Calculated properties

MgPt<sub>8</sub> (I4/mmm, no. 139)
functional: GFN1-xTB (tight binding)
cell volume per atom: 16 Å³ per atom

C10H2CuF12O4 (P-1)
functional: rVV10
remark: doubtful: two programs disagree under rVV10
cell volume per atom: 12 Å³ per atom
experiment: volume 12.02 Å³/atom (100 K, diffraction)

SnHg<sub>4</sub>S<sub>2</sub>Te<sub>3</sub> (I4mm, no. 107)
functional: DFT-PBEsol
E<sub>f</sub>: -0.1 eV atom⁻¹

Co<sub>2</sub>PtAl<sub>3</sub> (Cmmm, no. 65)
functional: DFT-r2SCAN
DOS within ~0.2 eV of E<sub>F</sub>: 0.358 states/eV per atom

Al<sub>3</sub>Cu<sub>4</sub> (I4/mmm, no. 139)
functional: DFT-r2SCAN
DOS within ~0.2 eV of E<sub>F</sub>: 0.184 states/eV per atom

HfTaNbN<sub>3</sub> (P3m1, no. 156)
functional: DFT-PBEsol
E<sub>f</sub>: -1.4 eV atom⁻¹

Pt<sub>5</sub>NiPdSi<sub>2</sub> (I-4m2, no. 119), under biaxial strain of +0.5% in the (001) plane
functional: DFT-PBEsol
DOS within ~0.2 eV of E<sub>F</sub>: 0.673 states/eV per atom
total energy per atom referenced to zero strain: 0.499 meV atom⁻¹
⟨σ<sub>∥</sub>⟩ (tension positive): 0.937 GPa

NaRhSe2 (R-3m)
functional: RPA@r²SCAN
remark: doubtful: it includes the strain energy of another functional's geometry
E<sub>f</sub>: -0.8 eV atom⁻¹

LaPd2 (Fd-3m)
functional: TPSS
DOS within ~0.2 eV of E<sub>F</sub>: 0.474 states/eV per atom

triiron boride (I-42m, no. 121), under biaxial strain of +3% in the (001) plane
functional: DFT-r2SCAN
net magnetization: 1.7 μB/atom

V<sub>2</sub>Pt<sub>3</sub>Zn (P4/mmm, no. 123), under biaxial strain of +0.8% in the (110) plane
functional: DFT-r2SCAN
relative change in the (110) interplanar spacing: -0.845 %

MoCo<sub>4</sub>Al<sub>5</sub> (P4/mmm, no. 123), under biaxial strain of -3% in the (100) plane
functional: DFT-r2SCAN
⟨σ<sub>∥</sub>⟩ (tension positive): -8.472 GPa

ZrTaNb (P3m1), -1.2% biaxial strain in the (0001) plane
functional: DFT-r2SCAN
DOS within ~0.2 eV of E<sub>F</sub>: 1.273 states/eV per atom
⟨v<sub>F</sub>⟩: 3.007 10⁵ m/s
total energy per atom referenced to zero strain: 4.181 meV atom⁻¹
⟨σ<sub>∥</sub>⟩ (tension positive): -2.755 GPa

TaSn3S7Te (P3m1)
functional: rev-vdW-DF2
DOS within ~0.4 eV of E<sub>F</sub>: 0.398 states/eV per atom

C<sub>6</sub>H<sub>10</sub>Cl<sub>4</sub>N<sub>4</sub>Sn (P-1, no. 2), 1 GPa
functional: r²SCAN+D3(BJ)
cell volume per atom: 12 Å³ per atom

Zr<sub>2</sub>CoNiSi<sub>2</sub> (C2/m, no. 12), uniaxially strained by -0.75% along [100]
functional: HSE12s
DOS within ~0.2 eV of E<sub>F</sub>: 0.359 states/eV per atom
total energy per atom referenced to zero strain: 0.773 meV atom⁻¹
uniaxial stress σ (positive in tension): -2.213 GPa